TcAcGe [P4/nmm]
functional: r²SCAN+rVV10
volume: 23.8 Å³ per atom

BaNH [Ibam]
functional: r²SCAN+rVV10
volume: 18.0 Å³ per atom

hexagonal SrLiPO₄
functional: r²SCAN+rVV10
volume: 12.8 Å³ per atom

ThNI [P4/nmm]
functional: vdW-DF3-opt2
volume: 25.7 Å³ per atom

Zr4Ta3C3N5 [Cm]
functional: r²SCAN
volume: 12.4 Å³ per atom

Ir₂Ac [Fd-3m]
functional: PBE
volume: 20.3 Å³ per atom

CuPtPd [C2/m]
functional: r²SCAN
volume: 14.0 Å³ per atom

Ni₂LuB₂C [I4/mmm]
functional: r²SCAN
volume: 10.4 Å³ per atom

Tl₃PdNi₂Y₃ [P-62m]
functional: r²SCAN
volume: 21.1 Å³ per atom

Cu₄Th₃Ge₄ [Immm]
functional: r²SCAN
volume: 19.1 Å³ per atom

GaLi₃N₂ [Ia-3]
functional: r²SCAN
volume: 9.1 Å³ per atom
observed: volume 9.20 Å³/atom (diffraction)

Tb₂AlC₂H [R-3m]
functional: r²SCAN
volume: 14.1 Å³ per atom

MoS3 [P21/m], no spin
functional: r²SCAN+rVV10
volume: 19.6 Å³ per atom

Ba2IrGa [Pmmn]
functional: r²SCAN
volume: 32.1 Å³ per atom

Sn₃PtIr₂Y₃ [P-62m]
functional: r²SCAN
volume: 21.2 Å³ per atom

LiRb₂PS₄ [P4₂/nnm]
functional: r²SCAN+rVV10
volume: 24.3 Å³ per atom